- YPt$_{5}$Al$_{2}$ (space group I4/mmm): DFT (r2SCAN) magnetic moment per atom 0.00 μB per atom
- germanium diiodide (GeI$_{2}$) (space group Pmmn): r2SCAN+D4 cell volume per atom 36.5 A^3/atom; vs measured: GeI2 (P-6m2): volume = 32.94 Å³/atom (diffraction)
- cesium metatitanate (Cs$_{2}$TiO$_{3}$) (space group Cmcm): r2SCAN+rVV10 hole effective mass in the heaviest direction 10.16 m₀, splitting between the top two valence bands at the VBM 0.20 eV, smallest vertical gap to the next band up among states near the conduction band edge 0.28 eV, minimum energy spacing between the highest and second-highest valence bands near the band edge 0.03 eV
- magnesium (Mg) (space group P6$_{3}$/mmc): DFT (r2SCAN) formation enthalpy 0.13 eV per atom
- antiperovskite lithium oxybromide: DD-r2SCANH with spin-orbit coupling calculated band gap E$_{g}$ 7.43 eV
- Sn incorporated in Si(001) at ε = +4% under Sb exposure with Δμ(Sb) = −0.8 eV: our DFT code (r2SCAN) surface energy per unit area 1.07 J/m², surface-clearing potential -1.16 eV, distance in chemical potential to a phase boundary 0.27 eV, segregation energy E$_{seg}$ -0.296 eV
- Sr6Ni4Ga2O17 (space group Cc), no spin: r2SCAN+U crystal density 5.53 g/cc
- isolated Sn impurity in HfO$_{2}$ at Δμ(O) = −2 eV: hybrid DFT (HSE06) (remark: Fermi level 2 eV below the conduction edge) defect formation energy 0.587 eV
- NaYSe$_{2}$ (space group R$\bar{3}$m): r2SCAN+rVV10 magnetic moment per atom 0.00 μB per atom
- CsSiN$_{2}$H (space group Cm): r2SCAN+rVV10 magnetic moment per atom 0.00 μB per atom
- tetragonal LiYO$_{2}$ (space group I4$_{1}$/amd): DFT (r2SCAN) E$_{ST}$ (hole) 0.45 eV, self-trapped hole level depth 1.50 eV
- CeRhSb(10$\bar{1}$2) (space group P6$_{3}$/mmc): r2SCAN+rVV10 work function φ 3.63 eV
- NaSnN (space group P63mc), (10-10) surface: r2SCAN+rVV10 E$_{surf}$ 1.00 J/m²
- Ba2ScInO5 (space group Pmc21): DFT (r2SCAN) formation enthalpy -2.87 eV per atom
- Ti$_{2}$B$_{2}$C (space group R$\bar{3}$m): DFT (PBEsol) formation enthalpy -1.04 eV per atom
- Si(NH)–NH–Si dimer with F (left) and OCH$_{3}$ (right) terminations: VASP (PBE, initial state) N(1s) core-electron binding energy shift -0.10 eV, Si 2p core-level shift of the right atom 0.72 eV